DFT results

We ran MACE-MPA-0 (machine-learned potential) on TiAlSc2O6 (R32) and found that its elastic stiffness c44 is 54.73 GPa, its Hill-averaged Poisson ratio is 0.361, its polycrystalline P-wave velocity is 7.496 km/s, its speed of sound (shear waves, polycrystal) is 3.491 km/s and its Debye temperature ΘD from the average sound velocity is 515.7 K. We ran PBE+D3(BJ) on ZrSSe (P-3m1, no. 164) and found that its elastic stiffness c44 is 13.46 GPa and its Hill-averaged Poisson ratio is 0.213. When TaTe4 (P4/mcc) is calculated with PET-OMat-S (machine-learned potential), the elastic stiffness c44 is 8.71 GPa. We ran PET-OMat-S (machine-learned potential) on AlTaC2 (P3m1, no. 156) and found that its elastic stiffness c44 is 74.17 GPa. When half-Heusler MgAuSn (F-43m) is calculated with PBE+D3(BJ), the elastic stiffness c44 is 22.01 GPa, the Hill-averaged Poisson ratio is 0.358, the polycrystalline P-wave velocity is 3.532 km/s, the speed of sound (shear waves, polycrystal) is 1.660 km/s and the Debye temperature ΘD from the average sound velocity is 197.1 K. When ScGaAl2O6 (P-3m1, no. 164) is calculated with MACE-MPA-0 (machine-learned potential), the elastic stiffness c44 is 127.9 GPa, the Hill-averaged Poisson ratio is 0.285, the polycrystalline P-wave velocity is 8.676 km/s, the speed of sound (shear waves, polycrystal) is 4.758 km/s and the Debye temperature ΘD from the average sound velocity is 726.8 K. We ran PET-MAD-S 1.6 (machine-learned potential) on Ag2GaSn (P-6m2) and found that its elastic stiffness c44 is 3.44 GPa, its Hill-averaged Poisson ratio is 0.446, its polycrystalline P-wave velocity is 2.985 km/s, its speed of sound (shear waves, polycrystal) is 0.933 km/s and its Debye temperature ΘD from the average sound velocity is 117.2 K. We ran PET-OMat-S (machine-learned potential) on Sn4S7Se (R3m) and found that its elastic stiffness c44 is 22.48 GPa. When ordered SnS0.5Se0.5 (R-3m, no. 166) is calculated with PBE, the elastic stiffness c44 is 43.57 GPa, the Hill-averaged Poisson ratio is 0.256, the polycrystalline P-wave velocity is 4.062 km/s, the speed of sound (shear waves, polycrystal) is 2.325 km/s and the Debye temperature ΘD from the average sound velocity is 258.3 K. When Co2PtPd (P4mm, no. 99) is calculated with EAM (force field), the elastic stiffness c44 is 97.07 GPa. We ran r2SCAN+SOC on wurtzite InSb (P63mc) (started as wurtzite) (remark: doubtful) and found that its elastic stiffness c44 is 16.99 GPa, its Hill-averaged Poisson ratio is 0.290, its empirically estimated Vickers hardness is 3.195 GPa, its polycrystalline P-wave velocity is 3.581 km/s, its speed of sound (shear waves, polycrystal) is 1.948 km/s and its Debye temperature ΘD from the average sound velocity is 197.4 K. Measurements on InSb (F-43m) find a Poisson's ratio of 0.298 (isotropic average of measured elastic constants), a Knoop hardness of 2.16 GPa, a longitudinal speed of sound of 3.4 km/s and a transverse speed of sound of 1.91 km/s (293 K). Measurements on InSb (zincblende, F-43m) find a Debye temperature of 203 K (300 K). When GaAl2P2Sb (P3m1, no. 156) is calculated with PBE, the elastic stiffness c44 is 34.81 GPa, the Hill-averaged Poisson ratio is 0.250, the empirically estimated Vickers hardness is 5.772 GPa, the polycrystalline P-wave velocity is 5.679 km/s, the speed of sound (shear waves, polycrystal) is 3.280 km/s and the Debye temperature ΘD from the average sound velocity is 376.1 K. We ran PET-OMAD-S (machine-learned potential) on Hf2TaC3 (P-3m1, no. 164) and found that its elastic stiffness c44 is 207.5 GPa, its Hill-averaged Poisson ratio is 0.223, its polycrystalline P-wave velocity is 5.995 km/s, its speed of sound (shear waves, polycrystal) is 3.580 km/s and its Debye temperature ΘD from the average sound velocity is 519.1 K. We ran EAM (force field) on Fe6CoPt5 (P4/mmm, no. 123) and found that its elastic stiffness c44 is 88.78 GPa. We ran PET-OMat-S (machine-learned potential) on ZnSiN2 (R-3m, no. 166) and found that its elastic stiffness c44 is 24.07 GPa, its Hill-averaged Poisson ratio is 0.342, its polycrystalline P-wave velocity is 7.524 km/s, its speed of sound (shear waves, polycrystal) is 3.688 km/s and its Debye temperature ΘD from the average sound velocity is 597.4 K. When Sc3In2AlN6 (P3m1) is calculated with PET-OMAD-S (machine-learned potential), the elastic stiffness c44 is 114.2 GPa, the Hill-averaged Poisson ratio is 0.228, the polycrystalline P-wave velocity is 7.806 km/s, the speed of sound (shear waves, polycrystal) is 4.631 km/s and the Debye temperature ΘD from the average sound velocity is 683.7 K.